Computed values

Within PBEsol, 27R-CSi (-1.5% uniaxial strain along [1-100]) is found to have a volume of 10.2 Å³ per atom. In the lab, unstrained CSi (27-layer polytype, R3m) shows a volume of 10.34 Å³/atom (diffraction).
NiRuZn₂ in P4/mmm, no. 123 was studied in r2SCAN, where its energy of formation equals -0.06 eV per atom.
Within r²SCAN+D3(BJ)-ATM, K₂PtTe₂ in Cmc2₁, no. 36 is found to have a mean electron mass of 0.53 electron masses.
Within r2SCAN, cubic inverse perovskite Ca₃GeO (at 2 GPa) is found to have a lattice constant a of 4.659 Å, a density of 3.429 g/cm³, a mean distance to the nearest neighbour of 2.523 Å, a shortest distance from O to its first shell of neighbours of 2.330 Å, a longest distance from O to its first shell of neighbours of 2.330 Å and a change in volume of -2.858 %. In the lab, Ca3GeO (Pm-3m) at ambient pressure shows a = 4.728 Å (diffraction).
Within PBEsol, BaLaNaS₃ in Cmcm, no. 63 is found to have a volume of 26.3 Å³ per atom.
Within TM, In₄IrRh₃ in Im3̄m, no. 229 is found to have a volume of 16.4 Å³ per atom.
NbRuSi in P6̄m2, no. 187 (+1% biaxial strain in the (10-10) plane) was studied in HSE06 (remark: without LO-TO splitting), where its top optical phonon equals 372 cm⁻¹.
Within LDA, BeCdZn2Te4 in Cm (remark: doubtful: it includes the strain energy of another functional's geometry) is found to have an energy of mixing from BeZnTe2 and CdZnTe2 in the Cm structure of 21.47 meV/atom.